Compound & Space group & Method & Mean atomic volume [A^3/atom] & expt. \\
\hline
monoclinic Ba$_{3}$Zn$_{2}$Sn$_{2}$Pb$_{2}$ & Cm & PET-OMAD-S (machine-learned potential) & 32.6 & - \\
3R-molybdenum ditelluride & - & r²SCAN+rVV10 & 25.9 & MoTe2 (P63/mmc): volume = 24.96 Å³/atom (diffraction) \\
rhombohedral BaZrP$_{2}$ & R-3m & r2SCAN & 25.0 & - \\
tetragonal CaCo$_{4}$Sn$_{6}$ & I-42m & PET-OMat-S (machine-learned potential) & 19.3 & - \\